| formula | symmetry | measured | method | result |
|---|---|---|---|---|
| IrNaS2 | P-3m1 | - | GW (G0W0@HSE06) | calculated smallest valence-to-conduction band gap at the same k-point 2.556 eV |
| CuO | P42/mmc | CuO (C2/c): volume 10.13 Å³/atom (diffraction) | TM | atomic volume 10.8 A^3/atom |
| ZnCdMg2Te4 | Pmm2 | - | WC | E_f -0.54 eV per atom |
| CoPtCu10 | C2/m | - | r²SCAN | density of states N(E) averaged over approximately E_F ± 0.4 eV 0.339 states/eV per atom; spin polarization near the Fermi level -12.72 %; ω_max(Γ) of the simulation cell 258.8 cm-1; largest single-site spin moment (m_max) 1.905 Bohr magnetons; ΔH_mix relative to PtCu5 (Cmmm) and CoCu5 (Cmmm) 4.425 meV per atom |